compound & space group & case & theory & remark & computed smallest direct gap [eV] & observed \\
\hline
CsGaS2-mC16 & C2/c & - & PBE+D3(BJ) & - & 2.982 & - \\
wurtzite-derived MgGeN2 & - & (010) facet, film 16.6 angstroms in thickness & PBEsol & - & 2.273 & MgGeN2 (Pna21): band gap = 4.28 eV (film, optical transmittance) \\
SnGeN2 & Ima2 & (010) surface, 3.9 Å film & PBE & - & 1.180 & - \\
Sc4YN5 & C2/m & - & HSE06 & - & 1.861 & - \\
InAl3As4 & Cm & (010) facet, film 6.1 angstroms in thickness & HSE06@PBE & - & 1.007 & - \\
InGaAlAs3 & Imm2 & (010) facet, film 8.2 angstroms in thickness & LDA & - & 1.144 & - \\
Ga2TeSe & P-3m1 & - & HSE06 & - & 1.146 & GaTe0.5Se0.5 (alloy, monoclinic, C2/m): band gap = 1.8 eV (nanostructure, photoluminescence) \\
cristobalite-type GeO2 & P41212 & (001) facet, film 7.2 angstroms in thickness & PBE0@PBE & - & 4.829 & bulk GeO2 (rutile, P42/mnm): band gap = 4.68 eV \\
rock-salt CaSe & - & (110) facet, film 10.5 angstroms in thickness & HSE06 & - & 2.598 & bulk CaSe (NaCl structure, Fm-3m): smallest direct gap = 4.9 eV (2 K, at X) \\
CdZnS2 & P3m1 & (11-20) facet, film 7.9 angstroms in thickness & r2SCAN & - & 2.601 & - \\
β-NaFeO2-type LiGaS2 & - & (100) facet, film 6.5 angstroms in thickness & PBE+D3(BJ) & - & 2.458 & bulk LiGaS2 (orthorhombic Pna21): band gap = 4.15 eV (single crystal, optical absorption) \\
ScCu2InO4 & C2/m & (010) facet, film 4.8 angstroms in thickness & HSE06 & - & 1.867 & - \\
cubic Na3Bi & - & (110) facet, film 5.4 angstroms in thickness & PBE & doubtful: the gap is so narrow that the bands may be crossed or inverted & 0.104 & Na3Bi (P63/mmc): band gap = 0.3 eV (film, 2 layers, 5 K, scanning tunnelling spectroscopy) \\
ZrO2 & - & (100)-oriented film, approximately 10 Å thick, with S on the outermost O sites & HSE06@PBE & - & 3.112 & - \\
2H-GaP & - & - & PBE+D3(BJ) & - & 1.387 & GaP (P63mc): band gap = 2.19 eV (nanostructure, film, 10 K, photoluminescence excitation) \\
InGaS2 & P63mc & - & HSE06+D3(BJ) & - & 2.006 & - \\